{"formula": "tetragonal ordered Ta0.5Nb1.5Se", "sg": "P4mm, #99", "case": "(001)-plane biaxial strain: -3%", "xc": "r2SCAN+D3(BJ)", "volume per atom [A^3/atom]": 18.1}
{"formula": "Zr2N", "sg": "I41/amd", "xc": "mBEEF", "volume per atom [A^3/atom]": 16.2}
{"formula": "orthorhombic Co1 W2", "sg": "Fmmm, #69", "xc": "LDA", "volume per atom [A^3/atom]": 13.5}
{"formula": "Cs2Al2P2S", "sg": "C2/m", "xc": "GGA-PBEsol", "volume per atom [A^3/atom]": 27.2}
{"formula": "tetragonal In1 Pt3", "sg": "I4/mmm, #139", "xc": "SOGGA", "volume per atom [A^3/atom]": 15.8, "measured": "In1 Pt3 (Pm-3m): volume 15.86 Å³/atom (diffraction)"}
{"formula": "tetragonal Hf3 Te2", "sg": "I4/mmm, #139", "case": "+3% uniaxial strain parallel to [100]", "xc": "r2SCAN+D3(BJ)", "volume per atom [A^3/atom]": 24.9}
{"formula": "BiCuSeO", "sg": "P4/nmm", "case": "+1.5% biaxial strain in the (001) plane", "xc": "PET-OMAD-S (machine-learned potential)", "volume per atom [A^3/atom]": 17.0}
{"formula": "BaPdPt2O6", "sg": "Cmmm", "xc": "MACE-MPA-0 (machine-learned potential)", "volume per atom [A^3/atom]": 13.4}
{"formula": "monoclinic Hf2 N6 Ti3 Zr1", "sg": "C2/m, #12", "case": "12 GPa", "xc": "PET-OMat-S (machine-learned potential)", "volume per atom [A^3/atom]": 10.3}
{"formula": "o-HfO2", "sg": "Pca21, #29", "case": "10 GPa", "xc": "r²SCAN", "volume per atom [A^3/atom]": 10.5, "measured": "HfO2 (P21/c) at ambient pressure: volume 11.53 Å³/atom (diffraction)"}
{"formula": "tetragonal Bi1 O5 Ta1", "sg": "P4/n, #85", "xc": "MACE-MPA-0 (machine-learned potential)", "volume per atom [A^3/atom]": 15.4}
{"formula": "orthorhombic Ca1 O3", "sg": "Aea2, #41", "xc": "r²SCAN", "volume per atom [A^3/atom]": 12.1}
{"formula": "monoclinic Ga2 In2 S5 Se1", "sg": "C2, #5", "xc": "HSE", "volume per atom [A^3/atom]": 20.7}
{"formula": "cubic Ba2 O6 Sn1 Zr1", "sg": "Fm-3m, #225", "xc": "r2SCAN+D3(BJ)-ATM", "volume per atom [A^3/atom]": 14.4}
{"formula": "CrVO4-type InPO4", "xc": "LDA", "volume per atom [A^3/atom]": 11.8, "measured": "volume 11.75 Å³/atom (diffraction)"}
{"formula": "tetragonal As4 Ge1 Sn1 Zn2", "sg": "I-4, #82", "xc": "GGA-PBEsol", "volume per atom [A^3/atom]": 23.7}
{"formula": "monoclinic Hg2 Se3 Zn1", "sg": "Cm, #8", "xc": "Stillinger-Weber (force field)", "volume per atom [A^3/atom]": 26.2}
{"formula": "PbPtO4", "sg": "I41md", "xc": "GGA-PBEsol", "volume per atom [A^3/atom]": 12.4}
{"formula": "tetragonal As1 Ca4 O1 Sb1", "sg": "I4mm, #107", "case": "(100)-plane biaxial strain: -0.8%", "xc": "PBEsol+D3", "volume per atom [A^3/atom]": 22.9}
{"formula": "tetragonal Mo7 Ta1", "sg": "P4/mmm, #123", "xc": "EAM (force field)", "volume per atom [A^3/atom]": 15.8}
{"formula": "anti-ReO3-type Na3N", "xc": "HSE", "volume per atom [A^3/atom]": 26.0, "measured": "volume 26.37 Å³/atom (293 K, diffraction)"}
{"formula": "tetragonal O1 Te1 Zr1", "sg": "P4/nmm, #129", "xc": "LDA", "volume per atom [A^3/atom]": 18.7}
{"formula": "trigonal Pb5 S5 Se1 Sn1", "sg": "P3m1, #156", "xc": "AM05", "volume per atom [A^3/atom]": 25.9}
{"formula": "orthorhombic In1 Pb1", "sg": "Fddd, #70", "xc": "HSE", "volume per atom [A^3/atom]": 29.1}